{"compound": "HfGeO4", "space_group": "C2/m", "method": "DFT (PBEsol)", "volume per atom [Å³ per atom]": 13, "measured": "HfGeO4 (I41/a): volume = 10.34 Å³/atom (diffraction)"}
{"compound": "BaTiO3", "space_group": "Amm2", "method": "r2SCAN meta-GGA", "volume per atom [Å³ per atom]": 13, "measured": "volume = 12.87 Å³/atom (diffraction)"}
{"compound": "antifluorite dimagnesium carbide", "system": "+1.5% biaxial strain in the (001) plane", "method": "r2SCAN+D4", "volume per atom [Å³ per atom]": 14}
{"compound": "LiO8", "space_group": "Cm, no. 8", "method": "r2SCAN meta-GGA", "volume per atom [Å³ per atom]": 10}
{"compound": "W3Ge2Si4", "space_group": "C222", "method": "r2SCAN meta-GGA", "volume per atom [Å³ per atom]": 14}
{"compound": "MoPtZn", "space_group": "P4mm, no. 99", "method": "MS1", "volume per atom [Å³ per atom]": 15}
{"compound": "blue gold (AuIn2)", "method": "DFT-LDA", "volume per atom [Å³ per atom]": 22, "measured": "volume = 22.91 Å³/atom (diffraction)"}
{"compound": "Zr3W", "space_group": "Pm-3n, no. 223", "method": "BLYP", "volume per atom [Å³ per atom]": 22}
{"compound": "K2HfCl2I4", "space_group": "C2/m, no. 12", "system": "-2.4% uniaxial strain along [001]", "method": "SevenNet-0 (machine-learned potential)", "volume per atom [Å³ per atom]": 39}
{"compound": "TaIrSi", "space_group": "F-43m, no. 216", "system": "-1.5% biaxial strain in the (001) plane", "method": "r2SCAN meta-GGA", "volume per atom [Å³ per atom]": 17, "measured": "unstrained TaIrSi (Pnma): volume = 14.64 Å³/atom (diffraction)"}
{"compound": "Ge3Si5", "space_group": "P-43m, no. 215", "method": "DFT (PBEsol)", "volume per atom [Å³ per atom]": 21}
{"compound": "CaAg5", "space_group": "F-43m, no. 216", "method": "DFT (PBEsol)", "volume per atom [Å³ per atom]": 19}
{"compound": "Cr2FePd2", "space_group": "Cmcm", "method": "MACE-MPA-0 (machine-learned potential)", "remark": "doubtful: it relaxed to a cell whose proportions differ from the given one's by over 8%", "volume per atom [Å³ per atom]": 13}
{"compound": "HfZr2Cu", "space_group": "P4/mmm, no. 123", "method": "DFT (PBEsol)", "volume per atom [Å³ per atom]": 19}
{"compound": "dititanium nitride", "space_group": "P-3m1, no. 164", "method": "PET-OMat-S (machine-learned potential)", "volume per atom [Å³ per atom]": 13, "measured": "Ti2N (I41/amd): volume = 12.58 Å³/atom (diffraction)"}
{"compound": "SnGe3", "space_group": "R3m, no. 160", "method": "optB88-vdW", "volume per atom [Å³ per atom]": 28}
{"compound": "Mo10AlSn", "space_group": "C2/m, no. 12", "method": "HSEsol+SOC", "volume per atom [Å³ per atom]": 15}
{"compound": "TiNbGe", "space_group": "Ima2, no. 46", "method": "r2SCAN meta-GGA", "volume per atom [Å³ per atom]": 17}
{"compound": "AlB2-type ZrB2", "space_group": "P6/mmm", "system": "-0.8% uniaxial strain along [1-100]", "method": "r2SCAN meta-GGA", "volume per atom [Å³ per atom]": 10, "measured": "unstrained ZrB2 (P6/mmm): volume = 10.18 Å³/atom (diffraction)"}
{"compound": "FePdNi2B2", "space_group": "Fmm2, no. 42", "method": "DFT (PBEsol)", "remark": "not the ground state", "volume per atom [Å³ per atom]": 9}
{"compound": "Sc3P2Se", "space_group": "Immm, no. 71", "method": "MACE-MPA-0 (machine-learned potential)", "volume per atom [Å³ per atom]": 19}
{"compound": "PdPt2TeS5", "space_group": "Cm, no. 8", "method": "r2SCAN+D3(BJ)", "volume per atom [Å³ per atom]": 20}
{"compound": "NbW3", "space_group": "P4/mmm", "method": "LAK", "volume per atom [Å³ per atom]": 17}
{"compound": "Ta3W2Cu", "space_group": "P4/mmm", "method": "SevenNet-l3i5 (machine-learned potential)", "volume per atom [Å³ per atom]": 16}
{"compound": "W2Mo2GeSi7", "space_group": "P4mm, no. 99", "method": "DFT-LDA", "volume per atom [Å³ per atom]": 13}
{"compound": "CsLi3Cl4", "space_group": "Cmmm, no. 65", "method": "HSE06 hybrid DFT", "volume per atom [Å³ per atom]": 24}
{"compound": "Cd3BeSeTe3", "space_group": "R3m, no. 160", "method": "HSE06 hybrid DFT", "volume per atom [Å³ per atom]": 30}
{"compound": "Hf2RhCu3", "space_group": "P4mm, no. 99", "method": "HSE06 hybrid DFT", "volume per atom [Å³ per atom]": 15}
{"compound": "LaCuS2", "space_group": "P3m1, no. 156", "method": "PBEsol+D3(BJ)", "volume per atom [Å³ per atom]": 21, "measured": "LaCuS2 (P21/c): volume = 20.70 Å³/atom (diffraction)"}
{"compound": "Ti2VCN2", "space_group": "Imm2, no. 44", "method": "HSE03", "volume per atom [Å³ per atom]": 9}
{"compound": "Mg2SiO4", "space_group": "P-3m1", "method": "PET-OMAD-S (machine-learned potential)", "volume per atom [Å³ per atom]": 10, "measured": "Mg2SiO4 (Pnma): volume = 10.37 Å³/atom (295 K, diffraction)"}
{"compound": "Ba2CuAu", "space_group": "P6_3/mmc, no. 194", "method": "HSE06 hybrid DFT", "volume per atom [Å³ per atom]": 39}